compound & symmetry & case & experiment & functional & remark & result \\
\hline
Zr6RuTe2 & P31m & neutral Te interstitial, 27-atom cell, from the pure elements & - & HSE06 hybrid DFT & doubtful: it includes the strain energy of another functional's geometry & E$_{form}$ 2.26 eV \\
TiIrGe(11$\bar{2}$0) surface & P$\bar{6}$m2 & slab thickness = 8.5 Å & - & v2-sregTM & - & electronic density of states near the Fermi level (within about 0.2 eV) 0.999 states/eV per atom \\
silver zinc tin sulfide (Ag$_{2}$ZnSnS$_{4}$) & Pmc2$_{1}$ & - & - & r2SCAN meta-GGA & - & heat of formation -0.46 eV atom⁻¹ \\
Nb$_{4}$GaTe$_{6}$Se$_{2}$ & Imm2 & neutral niobium antisite on the tellurium site (site 2 of 3), relative to the pure elements, supercell of 26 atoms & - & optB88-vdW & doubtful: it includes the strain energy of another functional's geometry & E$_{form}$ 2.95 eV \\
MgSnFeF$_{6}$(100) surface & C2 & slab thickness = 10.5 Å & - & HSE06 hybrid DFT & - & electron affinity χ 1.89 eV \\
Lu$_{2}$MnSe$_{4}$ & I4$_{1}$/amd & lutetium-site hafnium, 1/8 substitution & - & B3LYP & doubtful: the moment doesn't fit the electron count, so bands are partly filled on this k-mesh & computed maximum bandgap in the neighbourhood of the Fermi energy 1.453 eV; computed E$_{gap}$ (HOMO-LUMO) 0.000 eV; M$_{tot}$ per cell 19.5 μ_B; maximum atom-resolved spin moment 4.396 μ_B \\
InSb$_{3}$SeTe$_{5}$ & R3m & - & - & PBEsol+D3(BJ) & - & electronic density of states near the Fermi level (within about 0.4 eV) 0.183 states/eV per atom \\
InGa$_{3}$AlSb$_{5}$ & Cm & - & - & DFT (PBEsol) & - & Debye temperature derived from elastic moduli 244.0 K \\
LaNiO$_{3}$ & R$\bar{3}$c & - & a = 5.454, c = 13.101 Å (diffraction) & r2SCAN meta-GGA & - & unit-cell parameter a 5.427 Å; lattice parameter c 13.08 Å \\
Li$_{4}$CuCl$_{5}$ & R3m & lithium-site magnesium (site 3 of 4), 1/16 substitution & - & r2SCAN meta-GGA & doubtful: the moment doesn't fit the electron count, so bands are partly filled on this k-mesh & M$_{tot}$ per cell 0.556 μ_B; maximum atom-resolved spin moment 0.038 μ_B \\
Nb$_{5}$Sn & C2/m & tin-site aluminum, 1/4 substitution & - & DFT (PBEsol) & - & electronic density of states near the Fermi level (within about 0.4 eV) 0.863 states/eV per atom \\
ordered AlP$_{0.5}$As$_{0.5}$(100) surface & Pmn2$_{1}$ & slab thickness = 3.9 Å & - & PBEsol+D3(BJ) & - & computed E$_{g}$^dir 2.169 eV \\
Co$_{23}$B$_{6}$ & Fm$\bar{3}$m & cobalt-site silicon (next to 3 B), 1/23 substitution & - & PBEsol+DMFT & - & largest long-lived d-shell local moment in the paramagnetic state 1.286 μ_B; max. instantaneous d moment 1.794 μ_B \\
SnGe6Si & Cm & neutral Sn vacancy (next to 2 Ge and 2 Si), 32-atom cell, from the pure elements & - & DFT (PBEsol) & - & E$_{form}$ 2.64 eV \\
Pt$_{4}$AgCu$_{5}$(101) surface & P4/mmm & slab thickness = 10.8 Å & - & HSE06 hybrid DFT & - & work function 4.85 eV \\
Zr$_{6}$C$_{5}$ & C2/m & - & - & r2SCAN meta-GGA & - & shortest interatomic distance 2.252 Å \\